Relaxed structures from a DFT study of Pt on Pb's site in Pb2ZrTiO6 (R3m)

They can include metastable forms and reference structures, such as a clean host or a free molecule. Learned potentials proposed many of the starting structures, and made any amorphous part.

A periodic cell (O78Pb25PtTi13Zr13, charge +4, atomic moments summing to 1.8 μB), relaxed in r2SCAN:
130
Lattice="11.4679 -3.3105 4.7477 8.6009 1.6552 -9.4954 2.867 8.2762 9.4954" pbc="T T T"
O 9.758 2.431 -7.815
Ti 8.487 1.696 -6.206
O 10.254 0.866 -5.589
O 13.046 0.607 -5.269
O 7.377 0.653 -5.165
O 8.643 3.247 -5.239
Pb 11.445 3.339 -4.841
Zr 8.573 4.969 -3.873
Zr 17.315 -0.073 -3.843
Zr 11.469 -0.022 -3.802
O 15.587 -0.716 -2.892
O 17.326 1.732 -2.898
O 11.484 1.77 -2.91
O 6.984 4.195 -2.864
O 12.715 4.178 -2.905
O 12.864 -0.992 -2.767
O 5.82 1.74 -2.836
O 10.026 4.052 -2.808
O 18.55 -0.993 -2.583
Pb 14.448 1.64 -2.509
Pb 8.599 1.742 -2.459
Pb 11.335 6.565 -2.536
Ti 14.326 -1.621 -1.49
Ti 5.728 3.332 -1.523
Ti 11.467 3.281 -1.536
Ti 17.159 3.347 -1.493
O 2.595 -0.031 -0.616
O 15.833 2.303 -0.585
O 18.655 2.537 -0.582
O 7.222 2.604 -0.577
O 12.958 2.573 -0.588
O 11.434 4.957 -0.591
O 10.013 7.431 -0.592
O 8.394 -0.009 -0.549
O 14.245 -0.037 -0.477
O 4.393 2.32 -0.499
O 10.092 2.374 -0.54
O 16.946 4.919 -0.47
O 12.918 7.487 -0.484
Pb 5.792 0.006 -0.166
Pb 17.104 0.068 -0.091
Pb 8.415 4.955 -0.087
Pb 14.27 5.027 -0.121
Pb 11.475 0.054 -0.028
Pt 12.717 9.132 0.555
Zr 2.904 1.774 0.799
Zr 11.324 6.443 0.841
Zr 8.578 1.656 0.871
Zr 14.318 1.752 0.867
O 6.879 0.956 1.835
O 14.556 3.578 1.783
O 15.386 6.352 1.841
O 11.466 8.358 1.82
O 11.622 -1.523 1.888
O 4.004 0.345 1.9
O 10.048 0.71 1.898
O 15.712 0.66 1.926
O 12.771 0.94 1.889
O 8.648 3.384 1.907
O 20.158 3.432 1.859
O 7.097 5.635 1.874
O 12.807 5.625 1.922
O 18.534 5.62 1.904
O 9.799 5.799 1.896
O 2.969 3.349 1.961
Pb 14.288 -1.43 2.179
Pb 8.439 8.221 2.242
Pb 8.65 -1.742 2.311
Pb 11.316 3.203 2.294
Pb 5.798 3.417 2.264
Pb 17.269 3.37 2.253
Pb 14.669 8.282 2.542
Ti 5.857 0.021 3.227
Ti 14.23 4.968 3.239
Ti 11.44 -0.043 3.285
Ti 8.561 4.966 3.275
Ti 20.088 4.955 3.273
O 15.799 4.279 4.098
O 10.077 -0.902 4.202
O 7.245 -0.673 4.193
O 13.016 -0.641 4.19
O 5.542 1.633 4.154
O 11.328 1.648 4.201
O 17.098 1.636 4.198
O 7.166 4.049 4.188
O 12.972 4.008 4.201
O 18.675 4.033 4.191
O 10.039 4.23 4.216
O 4.326 4.301 4.214
O 8.45 6.628 4.164
O 14.166 6.637 4.196
O 19.879 6.619 4.202
Pb 5.627 6.674 4.51
Pb 8.623 1.584 4.707
Pb 14.239 1.729 4.672
Pb 11.452 6.644 4.663
Pb 17.301 6.637 4.673
Zr 5.713 3.265 5.59
Zr 11.429 3.331 5.629
Zr 17.115 3.34 5.57
Zr 8.607 8.319 5.595
O 7.14 2.256 6.634
O 12.859 2.257 6.61
O 15.558 2.569 6.625
O 11.575 5.059 6.645
O 17.361 5.051 6.643
O 4.288 7.191 6.559
O 6.964 7.524 6.552
O 12.668 7.554 6.603
O 9.881 2.533 6.686
O 5.826 4.983 6.699
O 9.947 7.215 6.663
Pb 11.408 0.176 7.031
Pb 8.731 5.032 6.957
Pb 14.313 4.989 7.077
Ti 5.861 6.554 7.709
Ti 14.316 1.67 8.014
Ti 11.488 6.651 7.99
O 7.244 5.992 8.843
O 14.163 3.34 8.923
O 10.089 5.669 8.93
O 12.959 5.94 8.931
O 18.744 5.922 8.885
O 12.929 0.782 8.968
O 15.871 5.64 8.962
Pb 11.493 3.323 9.44
Zr 8.634 5.025 10.3
Zr 14.341 4.972 10.417
O 12.69 4.236 11.367
O 8.769 6.741 11.369

A periodic cell (O78Pb25PtTi13Zr13), relaxed in r2SCAN:
130
Lattice="11.4679 -3.3105 4.7477 8.6009 1.6552 -9.4954 2.867 8.2762 9.4954" pbc="T T T"
O 9.803 2.515 -7.672
Ti 8.573 1.684 -6.223
O 10.061 0.817 -5.369
O 7.232 0.727 -5.263
O 8.662 3.3 -5.278
O 12.969 0.828 -5.238
Pb 11.442 3.306 -4.775
Zr 11.436 0.012 -3.877
Zr 17.296 -0.039 -3.861
Zr 8.585 4.967 -3.871
O 15.626 -0.825 -2.924
O 5.763 1.761 -2.875
O 11.423 1.763 -2.884
O 17.172 1.766 -2.899
O 7.054 4.116 -2.876
O 12.806 4.074 -2.892
O 12.934 -0.881 -2.831
O 10.107 4.121 -2.85
O 18.52 -0.88 -2.579
Pb 14.361 1.626 -2.481
Pb 11.361 6.724 -2.478
Pb 8.583 1.686 -2.436
Ti 14.326 -1.635 -1.516
Ti 5.709 3.304 -1.51
Ti 11.473 3.332 -1.51
Ti 17.193 3.294 -1.527
O 2.72 0.05 -0.653
O 8.552 0.013 -0.58
O 14.34 0.006 -0.572
O 7.169 2.502 -0.58
O 10.04 2.477 -0.567
O 12.9 2.479 -0.6
O 15.769 2.48 -0.578
O 18.627 2.464 -0.601
O 11.511 4.966 -0.551
O 17.2 4.974 -0.592
O 9.94 7.328 -0.592
O 12.803 7.529 -0.634
O 4.314 2.449 -0.544
Pb 17.164 0.023 -0.057
Pb 5.75 0.022 -0.029
Pb 11.444 0.059 -0.039
Pb 8.544 4.998 -0.049
Pb 14.316 4.962 -0.026
Pt 12.675 9.227 0.515
Zr 2.859 1.696 0.858
Zr 8.591 1.683 0.87
Zr 14.32 1.679 0.858
Zr 11.415 6.593 0.854
O 7.039 0.806 1.845
O 12.788 0.818 1.841
O 14.298 3.441 1.84
O 20.023 3.421 1.846
O 11.346 8.426 1.837
O 11.54 -1.538 1.899
O 4.309 0.704 1.867
O 10.092 0.757 1.866
O 15.803 0.76 1.894
O 2.857 3.389 1.907
O 8.6 3.409 1.89
O 7.217 5.719 1.86
O 15.694 5.745 1.879
O 9.932 5.761 1.889
O 12.99 5.823 1.866
O 18.732 5.76 1.861
Pb 8.515 -1.645 2.339
Pb 14.191 -1.543 2.269
Pb 11.41 3.289 2.307
Pb 17.221 3.303 2.309
Pb 5.755 3.388 2.305
Pb 14.575 8.137 2.343
Pb 8.644 8.405 2.278
Ti 5.738 0.034 3.26
Ti 11.434 -0.017 3.27
Ti 8.577 5.003 3.261
Ti 14.32 4.95 3.254
Ti 20.067 4.985 3.265
O 11.413 1.684 4.147
O 7.19 -0.773 4.157
O 10.018 -0.785 4.211
O 12.972 -0.659 4.162
O 5.712 1.69 4.156
O 17.197 1.65 4.172
O 12.883 4.118 4.156
O 15.739 4.091 4.158
O 18.596 4.135 4.154
O 4.296 4.199 4.192
O 7.134 4.159 4.172
O 10.013 4.171 4.19
O 8.568 6.627 4.191
O 14.348 6.567 4.24
O 19.981 6.621 4.195
Pb 5.651 6.658 4.616
Pb 8.592 1.622 4.697
Pb 14.3 1.667 4.681
Pb 11.421 6.677 4.693
Pb 17.224 6.665 4.721
Zr 5.719 3.311 5.622
Zr 11.459 3.328 5.604
Zr 17.179 3.329 5.611
Zr 8.584 8.294 5.619
O 4.374 7.343 6.519
O 7.237 2.439 6.614
O 9.936 2.448 6.614
O 12.956 2.389 6.593
O 15.67 2.436 6.626
O 11.442 5.057 6.641
O 17.186 5.073 6.619
O 7.048 7.423 6.626
O 10.076 7.367 6.623
O 12.774 7.412 6.615
O 5.737 5.059 6.653
Pb 11.496 0.055 7.045
Pb 8.706 4.915 7.011
Pb 14.335 5.04 7.062
Ti 5.809 6.587 7.849
Ti 14.329 1.684 7.99
Ti 11.457 6.64 7.99
O 12.879 0.858 8.924
O 14.302 3.339 8.901
O 10.016 5.799 8.916
O 12.902 5.834 8.937
O 15.791 5.77 8.929
O 18.676 5.844 8.896
O 7.117 5.841 8.957
Pb 11.47 3.293 9.45
Zr 8.619 4.947 10.347
Zr 14.309 4.993 10.398
O 12.824 4.041 11.383
O 8.642 6.705 11.381

A periodic cell (O78Pb25PtTi13Zr13, charge +1, atomic moments summing to 0.9 μB), relaxed in r2SCAN:
130
Lattice="11.4679 -3.3105 4.7477 8.6009 1.6552 -9.4954 2.867 8.2762 9.4954" pbc="T T T"
O 9.894 2.482 -7.633
Ti 8.603 1.703 -6.208
O 15.774 0.851 -5.358
O 7.243 0.742 -5.274
O 12.925 0.817 -5.336
O 10.058 0.857 -5.314
O 8.664 3.326 -5.287
Pb 11.451 3.313 -4.794
Zr 11.453 0.031 -3.869
Zr 17.33 -0.023 -3.862
Zr 8.608 4.985 -3.875
O 12.966 -0.876 -2.863
O 15.669 -0.815 -2.918
O 5.796 1.781 -2.877
O 11.479 1.773 -2.88
O 17.209 1.779 -2.91
O 10.122 4.114 -2.866
O 12.819 4.101 -2.894
O 7.062 4.158 -2.875
O 18.579 -0.892 -2.627
Pb 14.384 1.657 -2.477
Pb 11.378 6.727 -2.47
Pb 8.595 1.705 -2.443
Ti 14.349 -1.614 -1.525
Ti 5.723 3.319 -1.52
Ti 11.488 3.346 -1.52
Ti 17.208 3.312 -1.532
O 2.8 0.023 -0.596
O 8.586 0.035 -0.601
O 14.341 0.027 -0.579
O 4.32 2.468 -0.568
O 7.18 2.526 -0.575
O 10.059 2.489 -0.571
O 12.928 2.524 -0.588
O 15.797 2.466 -0.595
O 18.652 2.489 -0.605
O 11.504 4.99 -0.58
O 17.201 4.978 -0.585
O 9.994 7.381 -0.595
O 12.894 7.496 -0.575
Pb 5.733 0.032 -0.062
Pb 17.183 0.049 -0.071
Pb 8.529 4.994 -0.056
Pb 14.295 5 -0.061
Pb 11.47 0.073 -0.047
Pt 12.833 9.153 0.626
Zr 2.893 1.736 0.861
Zr 8.609 1.684 0.855
Zr 14.34 1.7 0.852
Zr 11.408 6.576 0.858
O 7.08 0.746 1.837
O 12.817 0.836 1.85
O 20.072 3.441 1.848
O 14.409 3.468 1.84
O 15.614 5.906 1.84
O 11.546 -1.513 1.884
O 4.368 0.792 1.854
O 10.119 0.782 1.855
O 15.82 0.761 1.874
O 2.871 3.427 1.899
O 8.615 3.406 1.885
O 7.197 5.697 1.862
O 12.938 5.717 1.855
O 9.909 5.77 1.88
O 18.715 5.759 1.878
O 11.44 8.387 1.887
Pb 8.622 -1.625 2.341
Pb 14.227 -1.521 2.268
Pb 11.383 3.31 2.298
Pb 17.263 3.284 2.308
Pb 5.765 3.438 2.288
Pb 8.653 8.437 2.277
Pb 14.706 8.106 2.388
Ti 5.789 0.075 3.219
Ti 14.319 4.932 3.222
Ti 11.468 0.011 3.26
Ti 8.581 5.017 3.261
Ti 20.091 5.002 3.263
O 15.773 4.167 4.145
O 14.332 6.649 4.138
O 10.017 -0.773 4.169
O 12.979 -0.671 4.16
O 5.736 1.678 4.167
O 11.435 1.692 4.154
O 17.192 1.674 4.159
O 12.925 4.127 4.175
O 18.642 4.13 4.164
O 4.319 4.209 4.173
O 7.152 4.154 4.17
O 10.032 4.18 4.177
O 8.563 6.634 4.194
O 20.002 6.634 4.193
Pb 5.675 6.687 4.604
Pb 8.618 1.651 4.7
Pb 14.305 1.699 4.685
Pb 11.449 6.714 4.679
Pb 17.288 6.686 4.708
Zr 5.735 3.318 5.612
Zr 11.472 3.355 5.607
Zr 17.192 3.359 5.602
Zr 8.61 8.317 5.609
O 7.251 2.448 6.615
O 12.958 2.404 6.604
O 9.955 2.457 6.611
O 15.672 2.471 6.615
O 5.753 5.075 6.63
O 11.449 5.071 6.648
O 17.233 5.086 6.626
O 4.383 7.362 6.555
O 10.092 7.383 6.62
O 12.803 7.407 6.605
O 7.056 7.462 6.609
Pb 11.497 0.111 7.045
Pb 8.722 4.948 6.991
Pb 14.357 5.05 7.069
Ti 5.848 6.587 7.823
Ti 14.345 1.7 7.99
Ti 11.483 6.656 7.988
O 12.901 0.875 8.926
O 14.321 3.357 8.906
O 7.187 5.84 8.878
O 10.042 5.824 8.933
O 15.815 5.78 8.924
O 12.928 5.851 8.929
O 18.696 5.869 8.894
Pb 11.509 3.318 9.45
Zr 8.656 4.947 10.307
Zr 14.338 5.01 10.398
O 8.492 6.716 11.349
O 12.823 4.09 11.373

A periodic cell (O78Pb25PtTi13Zr13, charge +3, atomic moments summing to 0.9 μB), relaxed in r2SCAN:
130
Lattice="11.4679 -3.3105 4.7477 8.6009 1.6552 -9.4954 2.867 8.2762 9.4954" pbc="T T T"
O 9.778 2.456 -7.721
Ti 8.508 1.709 -6.227
O 10.229 0.831 -5.521
O 13.032 0.58 -5.296
O 7.359 0.64 -5.184
O 8.613 3.246 -5.237
Pb 11.427 3.332 -4.821
Zr 8.572 4.961 -3.854
Zr 17.308 -0.078 -3.841
Zr 11.457 -0.032 -3.803
O 15.581 -0.73 -2.893
O 17.317 1.724 -2.886
O 11.511 1.751 -2.902
O 6.982 4.18 -2.856
O 12.717 4.171 -2.895
O 12.868 -1.015 -2.782
O 5.817 1.723 -2.838
O 10.02 4.005 -2.821
O 18.518 -1.022 -2.58
Pb 14.44 1.624 -2.494
Pb 8.573 1.719 -2.454
Pb 11.384 6.624 -2.501
Ti 14.325 -1.635 -1.491
Ti 5.704 3.304 -1.497
Ti 11.463 3.272 -1.531
Ti 17.167 3.321 -1.485
O 2.611 -0.069 -0.588
O 15.829 2.301 -0.579
O 18.658 2.534 -0.573
O 7.208 2.58 -0.571
O 12.948 2.554 -0.58
O 11.401 4.93 -0.579
O 10.018 7.43 -0.585
O 8.401 -0.028 -0.544
O 14.245 -0.042 -0.489
O 4.366 2.3 -0.495
O 10.085 2.351 -0.548
O 16.966 4.913 -0.482
O 12.933 7.388 -0.528
Pb 5.745 0.014 -0.132
Pb 17.115 0.03 -0.068
Pb 8.444 4.955 -0.073
Pb 14.282 5.037 -0.108
Pb 11.473 0.042 -0.025
Pt 12.763 9.077 0.603
Zr 11.353 6.443 0.831
Zr 8.576 1.642 0.871
Zr 2.825 1.716 0.857
Zr 14.316 1.735 0.871
O 6.886 0.951 1.846
O 14.562 3.55 1.798
O 15.399 6.341 1.847
O 11.475 8.338 1.846
O 11.609 -1.536 1.893
O 4.064 0.333 1.885
O 15.707 0.637 1.928
O 10.043 0.691 1.897
O 12.763 0.927 1.886
O 8.667 3.374 1.899
O 20.143 3.415 1.874
O 7.101 5.604 1.873
O 12.812 5.596 1.923
O 18.544 5.606 1.911
O 9.811 5.799 1.888
O 2.956 3.333 1.958
Pb 14.297 -1.462 2.217
Pb 8.641 -1.74 2.318
Pb 11.324 3.211 2.294
Pb 17.272 3.333 2.27
Pb 5.778 3.411 2.262
Pb 8.49 8.246 2.262
Pb 14.615 8.277 2.537
Ti 5.844 0.008 3.221
Ti 14.237 4.945 3.245
Ti 11.44 -0.05 3.288
Ti 20.082 4.946 3.279
Ti 8.564 4.953 3.27
O 15.807 4.267 4.11
O 10.07 -0.905 4.21
O 7.233 -0.692 4.195
O 13.014 -0.657 4.18
O 5.537 1.614 4.161
O 11.328 1.637 4.201
O 17.082 1.618 4.202
O 7.172 4.026 4.181
O 12.977 3.988 4.203
O 18.677 4.013 4.199
O 10.045 4.217 4.209
O 4.325 4.275 4.211
O 8.451 6.609 4.169
O 14.165 6.615 4.194
O 19.881 6.606 4.207
Pb 5.645 6.678 4.537
Pb 8.624 1.575 4.713
Pb 14.255 1.684 4.688
Pb 17.282 6.63 4.68
Pb 11.45 6.657 4.666
Zr 5.71 3.243 5.588
Zr 11.436 3.32 5.63
Zr 17.125 3.331 5.587
Zr 8.603 8.288 5.605
O 12.865 2.248 6.616
O 7.145 2.255 6.633
O 15.569 2.541 6.63
O 11.591 5.042 6.646
O 4.287 7.188 6.561
O 6.959 7.505 6.567
O 12.676 7.534 6.614
O 9.88 2.527 6.679
O 5.837 4.976 6.681
O 17.359 5.037 6.653
O 9.961 7.203 6.662
Pb 11.425 0.144 7.039
Pb 8.708 4.99 6.977
Pb 14.301 4.985 7.078
Ti 5.838 6.517 7.745
Ti 14.315 1.662 8.022
Ti 11.474 6.631 7.997
O 7.257 5.963 8.842
O 14.168 3.325 8.927
O 10.1 5.636 8.928
O 12.963 5.92 8.934
O 18.74 5.907 8.894
O 12.925 0.764 8.968
O 15.867 5.634 8.965
Pb 11.479 3.302 9.451
Zr 8.637 5.011 10.314
Zr 14.334 4.97 10.418
O 12.697 4.21 11.371
O 8.816 6.725 11.36

A periodic cell (O36Pb11PtTi6Zr6, charge +2), relaxed in r2SCAN with forces of up to 0.17 eV/Å left:
60
Lattice="5.7339 -6.621 -4.7477 -2.867 8.2762 -4.7477 5.7339 6.621 4.7477" pbc="T T T"
O 3.159 0.289 -7.903
O 1.857 2.44 -7.888
O 4.385 2.483 -7.467
Ti 2.834 1.618 -6.166
O 4.255 0.7 -5.344
O 7.087 5.694 -5.286
O 4.251 5.798 -5.338
O 5.759 -1.771 -5.208
O 2.838 3.223 -5.243
O 1.349 5.801 -5.174
Pb 5.789 3.381 -4.814
Pt -2.269 8.564 -4.315
Zr 8.608 5.008 -3.994
Zr 5.625 -0.006 -3.866
Zr 2.818 4.879 -3.886
O 7.16 -0.898 -2.871
O 5.842 1.785 -2.925
O -1.227 4.231 -2.896
O 4.511 4.174 -2.939
O 3.01 6.694 -2.882
O 7.212 4.137 -2.814
O 1.605 9.062 -2.837
O 4.36 9.136 -2.788
O 4.2 -0.793 -2.663
Pb 5.952 -3.187 -2.563
Pb 8.468 1.606 -2.561
O 1.542 3.975 -2.601
Pb 2.558 1.573 -2.495
Pb 5.574 6.463 -2.522
Pb -0.025 6.552 -2.511
Ti -0.121 3.312 -1.563
Ti 2.884 -1.76 -1.537
Ti 8.683 -1.685 -1.536
Ti 5.743 3.275 -1.549
Ti 2.855 8.218 -1.512
O 4.24 2.464 -0.676
O 9.88 2.546 -0.707
O 4.325 12.183 -0.699
O 8.458 -0.033 -0.565
O 5.751 4.925 -0.566
O 1.484 7.351 -0.559
O 4.307 7.386 -0.57
O 7.168 7.398 -0.629
O 7.122 2.481 -0.519
O 2.928 9.842 -0.475
O 1.157 2.104 -0.384
O 2.461 -0.121 -0.342
Pb 5.575 9.83 -0.17
Pb 5.971 -0.187 -0.148
Pb 8.464 4.855 -0.141
Pb 2.718 5.093 -0.136
Zr 8.73 1.577 0.775
Zr 3.123 1.727 0.823
Zr 5.672 6.544 0.879
O 8.632 3.391 1.828
O 5.765 8.374 1.805
O 2.76 3.396 1.852
O 7.23 5.718 1.866
O 4.134 5.767 1.907
Pb 6.025 3.14 2.15

A periodic cell (O78Pb25PtTi13Zr13, charge +2), relaxed in r2SCAN:
130
Lattice="11.4679 -3.3105 4.7477 8.6009 1.6552 -9.4954 2.867 8.2762 9.4954" pbc="T T T"
O 10.113 2.514 -7.439
Ti 8.592 1.639 -6.151
O 7.138 0.793 -5.424
O 9.979 0.763 -5.282
O 12.874 0.865 -5.329
O 8.543 3.276 -5.285
O 15.721 0.795 -5.23
Pb 11.547 3.325 -4.742
Zr 11.495 -0.007 -3.858
Zr 17.273 -0.025 -3.914
Zr 8.607 4.94 -3.871
O 19.052 -0.8 -3.143
O 13.069 -0.809 -2.852
O 5.813 1.792 -2.926
O 11.506 1.77 -2.877
O 10.156 4.12 -2.865
O 15.824 -0.927 -2.82
O 17.249 1.711 -2.844
O 7.112 4.111 -2.804
O 12.836 4.134 -2.83
Pb 11.419 6.499 -2.465
Pb 8.536 1.635 -2.436
Pb 14.367 1.602 -2.409
Ti 14.325 -1.663 -1.479
Ti 5.756 3.323 -1.526
Ti 11.461 3.266 -1.47
Ti 17.184 3.285 -1.486
O 4.233 2.438 -0.68
O 12.921 7.239 -0.66
O 10.01 2.472 -0.59
O 17.206 4.984 -0.583
O 9.991 7.37 -0.574
O 8.63 -0.013 -0.53
O 14.407 -0.019 -0.528
O 7.131 2.419 -0.546
O 12.879 2.431 -0.52
O 15.772 2.484 -0.536
O 18.65 2.512 -0.547
O 11.437 4.925 -0.501
O 2.439 -0.109 -0.333
Pb 11.407 -0.09 -0.075
Pb 5.897 -0.067 -0.037
Pb 17.143 0.023 -0.042
Pb 14.285 4.921 -0.021
Pb 8.636 5.018 -0.036
Pt 0.588 0.324 0.459
Zr 3.083 1.774 0.844
Zr 11.476 6.682 0.823
Zr 14.308 1.627 0.932
Zr 8.623 1.689 0.891
Zr 17.176 6.596 0.885
O 11.709 8.606 1.61
O 10.223 0.843 1.847
O 11.437 -1.576 1.864
O 7.162 0.746 1.928
O 4.461 0.794 1.854
O 15.915 0.825 1.865
O 2.907 3.44 1.875
O 8.634 3.446 1.869
O 14.262 3.398 1.899
O 20.05 3.396 1.869
O 15.657 5.731 1.892
O 18.693 5.715 1.869
O 7.273 5.784 1.912
O 9.99 5.834 1.926
O 12.951 5.784 1.91
O 12.964 0.592 2.044
Pb 8.531 -1.725 2.282
Pb 14.124 -1.691 2.252
Pb 5.818 3.343 2.35
Pb 17.245 3.285 2.303
Pb 11.478 3.456 2.296
Pb 8.46 8.222 2.308
Pb 14.413 8.236 2.294
Ti 11.367 0.023 3.223
Ti 5.756 -0.007 3.28
Ti 8.614 4.988 3.277
Ti 14.347 4.986 3.266
Ti 20.087 4.959 3.258
O 9.877 -0.711 4.085
O 11.513 1.597 4.228
O 17.198 1.613 4.223
O 5.732 1.662 4.197
O 7.193 4.115 4.175
O 10.062 4.147 4.18
O 12.916 4.13 4.211
O 15.737 4.081 4.19
O 18.615 4.122 4.178
O 4.332 4.164 4.199
O 14.373 6.617 4.206
O 19.985 6.616 4.166
O 8.576 6.603 4.254
O 12.623 -1.181 4.374
Pb 8.617 1.613 4.719
Pb 14.333 1.838 4.68
Pb 5.68 6.63 4.714
Pb 11.462 6.637 4.746
Pb 17.295 6.632 4.723
Zr 5.771 3.302 5.644
Zr 11.458 3.32 5.633
Zr 17.206 3.307 5.624
Zr 8.544 8.275 5.674
O 7.274 2.413 6.64
O 9.967 2.413 6.636
O 12.994 2.462 6.641
O 15.682 2.468 6.642
O 5.837 5.091 6.615
O 11.43 5.076 6.644
O 17.227 5.069 6.636
O 4.386 7.394 6.628
O 10.16 7.474 6.628
O 12.872 7.372 6.662
O 7.063 7.52 6.79
Pb 11.489 0.12 7.034
Pb 8.607 4.94 7.078
Pb 14.325 4.951 7.079
Ti 14.36 1.658 8.007
Ti 5.685 6.541 7.997
Ti 11.477 6.611 8.002
O 12.919 0.824 8.928
O 14.364 3.317 8.941
O 10.009 5.843 8.943
O 12.906 5.793 8.942
O 15.766 5.815 8.949
O 18.614 5.743 8.956
O 7.132 5.845 8.985
Pb 11.4 3.247 9.464
Zr 14.283 4.913 10.412
O 12.77 4.073 11.398
O 8.633 6.698 11.41

A periodic cell (O36Pb11PtTi6Zr6, charge +2), relaxed in r2SCAN with forces of up to 0.14 eV/Å left:
60
Lattice="5.7339 -6.621 -4.7477 -2.867 8.2762 -4.7477 5.7339 6.621 4.7477" pbc="T T T"
O 3.865 2.516 -7.848
Ti 2.884 1.644 -6.118
O 7.127 5.573 -5.374
O 4.306 0.791 -5.346
O 1.441 5.818 -5.311
O 5.731 -1.755 -5.206
O 2.873 3.281 -5.248
O 4.345 5.843 -5.198
Pb 2.852 -1.555 -4.794
Pb 5.84 3.395 -4.841
Pt 8.012 8.598 -4.259
Zr 2.882 4.942 -3.881
Zr 8.602 5.06 -3.929
Zr 5.78 0.013 -3.839
O 8.356 6.948 -3.099
O 5.761 1.779 -2.864
O 7.077 4.145 -2.877
O 1.245 4.189 -2.869
O 2.745 6.71 -2.861
O 4.229 -0.838 -2.847
O 1.339 9.02 -2.755
O 4.103 9.089 -2.822
O 7.284 -0.819 -2.714
Pb 8.531 1.958 -2.651
O 4.339 4.118 -2.745
O 7.078 9.116 -2.664
Pb 5.612 -3.213 -2.518
Pb 2.869 1.528 -2.475
Pb 0.194 6.545 -2.45
Pb 5.694 6.545 -2.435
Ti 2.805 -1.677 -1.502
Ti 8.586 -1.665 -1.48
Ti 0.089 3.265 -1.474
Ti 5.653 3.32 -1.499
Ti 2.871 8.278 -1.479
O 1.593 2.568 -0.661
O 2.949 -0.01 -0.551
O 7.256 2.509 -0.64
O 5.763 4.935 -0.503
O 1.452 7.334 -0.535
O 4.287 7.41 -0.54
O 7.233 7.355 -0.515
O 4.348 12.298 -0.543
O 4.38 2.441 -0.447
O 2.802 9.809 -0.383
O 9.015 -0.124 -0.283
O 10.34 2.154 -0.293
Pb 5.482 -0.09 -0.078
Pb 2.856 4.964 -0.044
Pb 5.676 9.977 -0.007
Zr 8.357 1.729 0.844
Zr 2.778 1.626 0.86
Zr 5.698 6.628 0.922
O 2.793 3.373 1.91
O 8.657 3.425 1.858
O 4.282 5.61 1.927
O 7.26 5.759 1.929
O 5.758 8.405 1.875
O 4.221 10.658 2.02
Pb 5.526 3.414 2.196

A periodic cell (O78Pb25PtTi13Zr13, charge +2), relaxed in r2SCAN:
130
Lattice="11.4679 -3.3105 4.7477 8.6009 1.6552 -9.4954 2.867 8.2762 9.4954" pbc="T T T"
O 9.61 2.521 -7.904
Ti 8.608 1.652 -6.16
O 10.076 0.808 -5.445
O 7.224 0.785 -5.288
O 12.954 0.763 -5.303
O 8.682 3.279 -5.281
Pb 11.449 3.373 -4.749
Pt 19.475 -1.325 -4.292
Zr 11.435 0.016 -3.879
Zr 16.979 0.12 -3.921
Zr 8.57 4.969 -3.869
O 15.605 -0.844 -2.885
O 5.697 1.763 -2.854
O 11.44 1.774 -2.896
O 17.166 1.789 -2.906
O 7.028 4.103 -2.888
O 12.915 -0.895 -2.848
O 10.08 4.12 -2.797
O 12.794 4.109 -2.845
O 18.556 -0.781 -2.695
Pb 11.493 6.685 -2.482
Pb 8.619 1.661 -2.396
Pb 14.225 1.715 -2.422
Ti 14.306 -1.64 -1.486
Ti 5.73 3.294 -1.479
Ti 11.438 3.348 -1.463
Ti 17.17 3.326 -1.479
O 9.993 7.23 -0.667
O 2.91 0.013 -0.596
O 18.6 2.429 -0.586
O 7.189 2.498 -0.574
O 12.897 2.47 -0.601
O 15.747 2.459 -0.559
O 12.906 7.391 -0.607
O 8.574 -0.013 -0.537
O 14.259 0.001 -0.536
O 10.06 2.414 -0.517
O 4.335 2.468 -0.498
O 11.483 4.92 -0.46
O 17.206 4.938 -0.497
Pb 5.683 0.01 -0.072
Pb 11.482 0 -0.074
Pb 17.11 0.058 -0.008
Pb 8.614 5.02 -0.047
Pb 14.333 5.053 -0.044
Zr 2.794 1.634 0.822
Zr 11.45 6.681 0.83
Zr 8.583 1.676 0.912
Zr 14.292 1.697 0.887
Zr 17.251 6.605 0.901
O 11.218 8.614 1.6
O 7.003 0.793 1.825
O 11.531 -1.542 1.877
O 4.259 0.754 1.933
O 15.785 0.781 1.903
O 12.672 0.905 1.853
O 2.812 3.357 1.891
O 8.658 3.414 1.908
O 19.94 3.427 1.865
O 14.282 3.469 1.864
O 7.247 5.75 1.883
O 9.951 5.818 1.904
O 15.659 5.809 1.892
O 12.956 5.879 1.922
O 9.925 0.6 2.037
O 18.77 5.869 2.014
Pb 8.598 -1.52 2.163
Pb 14.374 -1.711 2.266
Pb 5.646 3.34 2.302
Pb 17.234 3.271 2.322
Pb 11.454 3.384 2.304
Pb 8.488 8.237 2.273
Pb 14.471 8.156 2.255
Ti 5.661 0.039 3.203
Ti 11.526 0.001 3.236
Ti 20.101 4.928 3.247
Ti 8.581 4.985 3.246
Ti 14.314 4.955 3.249
O 7.243 -0.835 4.043
O 13.051 -0.675 4.089
O 5.717 1.63 4.196
O 11.38 1.612 4.212
O 17.206 1.673 4.165
O 4.276 4.111 4.18
O 7.164 4.104 4.17
O 12.872 4.138 4.168
O 10.015 4.161 4.216
O 15.772 4.169 4.181
O 18.663 4.177 4.223
O 8.555 6.627 4.191
O 14.38 6.609 4.205
O 10.316 -1.163 4.389
O 20.489 6.503 4.419
Pb 14.312 1.592 4.712
Pb 8.58 1.835 4.695
Pb 5.736 6.637 4.709
Pb 11.425 6.573 4.741
Pb 17.014 6.555 4.696
Zr 5.716 3.325 5.635
Zr 11.458 3.314 5.639
Zr 17.17 3.296 5.628
Zr 8.601 8.289 5.619
O 12.962 2.395 6.631
O 15.683 2.379 6.63
O 5.758 5.079 6.603
O 11.508 5.064 6.637
O 17.171 5.054 6.637
O 4.39 7.378 6.619
O 7.073 7.417 6.612
O 10.07 7.352 6.647
O 12.765 7.451 6.62
O 9.945 2.441 6.654
O 7.241 2.469 6.655
Pb 11.413 0.108 7.019
Pb 8.549 5.024 7.072
Pb 14.321 4.978 7.085
Ti 14.302 1.656 8.004
Ti 5.71 6.634 8.001
Ti 11.455 6.631 8.006
O 14.316 3.309 8.919
O 7.157 5.779 8.922
O 15.753 5.783 8.938
O 18.627 5.829 8.926
O 12.876 0.86 8.97
O 10.044 5.778 8.955
O 12.894 5.804 8.956
Pb 11.507 3.325 9.459
Zr 14.339 4.978 10.404
O 8.543 6.739 11.329
O 12.857 3.997 11.373
